At the r2SCAN level, LaAlF6 in R-3m shows a theoretical E_g (direct) of 5.87 eV.
At the HSE06 level, GeRe2O6 in Pbcn, No. 60 shows a theoretical E_g (direct) of 1.85 eV.
At the HSE06 level, Ga2Se5 in C2/m, No. 12 shows a theoretical E_g (direct) of 2.25 eV and a theoretical band gap with SOC of 1.83 eV.
According to HSE06+D3, monoclinic GaTe in C2/m has a theoretical E_g (direct) of 1.57 eV, a volumetric mass density of 5.74 g/cm³ and a formation energy ΔE_cp relative to the most competing phases of -67 meV per atom. Experiment gives GaTe (C2/m) a band gap of 1.8 eV (layered, 0 K) and a density of 5.44 g/cm³ (monoclinic).
At the r2SCAN level, Ag3TaS4 in P-43m, No. 215 shows a theoretical E_g (direct) of 2.58 eV.
At the HSE06+D3 level, ordered Si3Sb1.5As0.5 in Pm, No. 6 shows a theoretical E_g (direct) of 1.02 eV, a volumetric mass density of 4.29 g/cm³ and a formation energy ΔE_cp relative to the most competing phases of 103 meV per atom.
At the HSEsol level, BeGeN2 in Pmc21, No. 26 shows a theoretical E_g (direct) of 4.95 eV, a volumetric mass density of 5.07 g/cm³ and a formation energy ΔE_cp relative to the most competing phases of -162 meV per atom. As measured, it has a band gap of 4.9 eV (powder, diffuse reflectance).
According to HSE06, Cs2AgNbTe4 in C2, No. 5 has a theoretical E_g (direct) of 1.81 eV and a theoretical band gap with SOC of 1.55 eV.